Calculated properties

We ran r²SCAN on TlCuMnS2 (space group Cc) and found that its calculated band gap is 1.40 eV.
We ran r²SCAN on LiYZnBi2 (space group P63/mmc) and found that its ρ_calc is 7.19 g/cc, its energy relative to the most stable decomposition products is 107 meV atom⁻¹, its atomisation energy per atom is 2.88 eV per atom and its total DOS at the Fermi energy is 0.15 per eV per atom.
We ran r2SCAN+U on Na₅Mn₃O₈ (space group C2) and found that its V/N is 10.3 Å³/atom.
We ran r²SCAN on calcium perchlorate (Ca(ClO₄)₂) (space group C2/m) and found that its total magnetic moment per atom is 0.00 μB per atom.
When CsCdBrCl₂ (space group P4/mmm) is calculated with r2SCAN+rVV10, the ρ_calc is 4.39 g/cc, the energy relative to the most stable decomposition products is 12 meV atom⁻¹ and the atomisation energy per atom is 2.97 eV per atom.
When Ba₂MnIrO₆ (space group Fm3̄m) is calculated with r2SCAN+U, the ΔE_f is -2.21 eV per atom.
We ran r²SCAN on Ti₆ZnGe (space group Fm3̄m) and found that its ρ_calc is 5.53 g/cc, its energy relative to the most stable decomposition products is 29 meV atom⁻¹, its atomisation energy per atom is 4.47 eV per atom and its total DOS at the Fermi energy is 0.77 per eV per atom.
We ran r²SCAN on ordered Zr₀.₅Ti₀.₅Be₂ (space group F4̄3m) and found that its incompressibility is 116 GPa.
In experiments on Fe2O3 (phase not stated), the saturation moment per atom is 0.48 μB (saturation moment at 0 K, printed per Fe atom, ferromagnetic form). We ran r²SCAN on ferric oxide (Fe₂O₃) (space group C2/m) and found that its total magnetic moment per atom is 0.00 μB per atom.
We ran GGA-PBE on Zr2Ta3Os2Ir3 (space group Immm) and found that its modulus of rigidity (G) is 65 GPa and its Young's modulus (Y) is 177 GPa.
When CdSeO₄·H₂O (space group P2₁/c) is calculated with r²SCAN, the calculated band gap is 3.44 eV.
When Na4NiPdP4 (space group C2/m) is calculated with r²SCAN, the ΔE_f is -0.54 eV per atom.
When CsKAu₂S₄ (space group P4/mbm) is calculated with r²SCAN, the ΔE_f is -0.69 eV per atom.
We ran HSE on CsBiNb₂O₇ (space group Amm2) and found that its calculated band gap is 4.00 eV.
We ran r2SCAN+rVV10 on ZnMn3Te4 (space group I-42m) and found that its V/N is 30.2 Å³/atom.
In experiments on Li2ZrTeO6 (R3), the band gap is 4.06 eV. When Li₂ZrTeO₆ (space group R3) is calculated with HSE, the calculated band gap is 4.86 eV.
We ran GGA-PBEsol on TiAgZn (space group P63/mmc) and found that its total magnetic moment per atom is 0.00 μB per atom.
We ran r²SCAN on Li₄PtHgGe₂ (space group R3m) and found that its modulus of rigidity (G) is 33 GPa and its Young's modulus (Y) is 86 GPa.
When VTcO₄ (space group I4₁md) is calculated with r²SCAN, the ρ_calc is 5.66 g/cc, the energy relative to the most stable decomposition products is 6 meV atom⁻¹ and the atomisation energy per atom is 5.86 eV per atom.
When RhAcN (space group P42/mmc) (element: H) is calculated with r²SCAN, the calculated E_g (H-filled) is 0.00 eV.
When NbW₃ (space group Fm3̄m) (without spin polarization) is calculated with r²SCAN, the ΔE_f is -0.06 eV per atom.
We ran r2SCAN+rVV10 on Co7O12 (space group R-3) and found that its total magnetic moment per atom is 0.16 μB per atom.
When B20 rhodium silicide (space group P2₁3) (compare: structure) is calculated with PBE against the same structure, the PBE energy relative to the lower-energy structure reported in the trial is 28 meV atom⁻¹.
We ran r²SCAN on Li₄B₃N₃Se₂ (space group R32) and found that its ρ_calc is 2.60 g/cc, its energy relative to the most stable decomposition products is 46 meV atom⁻¹ and its atomisation energy per atom is 5.05 eV per atom.
We ran r²SCAN on Pd₃Zn (space group I4/mmm) and found that its ΔE_f is -0.34 eV per atom.
When LaInTe₂ (space group I4₁md) is calculated with HSE, the calculated band gap is 0.47 eV.
We ran GGA-PBE on HfMo2B6 (space group P6/mmm) and found that its ρ_calc is 8.75 g/cc, its energy relative to the most stable decomposition products is 98 meV atom⁻¹, its atomisation energy per atom is 6.82 eV per atom and its total DOS at the Fermi energy is 0.39 per eV per atom.
When La₂Pt₂Sn (space group Cmmm) is calculated with r²SCAN, the ρ_calc is 10.35 g/cc, the energy relative to the most stable decomposition products is 31 meV atom⁻¹, the atomisation energy per atom is 5.67 eV per atom and the total DOS at the Fermi energy is 0.54 per eV per atom.
In experiments on Rb2AgVSe4 (Fddd), the volume is 30.71 Å³/atom (diffraction). We ran r2SCAN+rVV10 on Rb₂AgVSe₄ (space group Fddd) and found that its V/N is 30.2 Å³/atom.
We ran r2SCAN+U on MoSbF8 (space group C2/m) and found that its ΔE_f is -2.45 eV per atom.
When YbYH₃ (space group Fd3̄m) is calculated with r²SCAN, the ΔE_f is -0.62 eV per atom.
When manganese fluorosilicate (MnSiF₆) (space group R3̄) (double counting: following, kelvin: 600) is calculated with PBEsol+DMFT at 600 K, paramagnetic, the E_g (DMFT, paramagnetic) is 7.9 eV, the DMFT long-time local moment along one axis in the paramagnetic state, maximum over sites is 4.9 μB and the maximum root-mean-square z component of the instantaneous local moment in DMFT is 4.94 μB.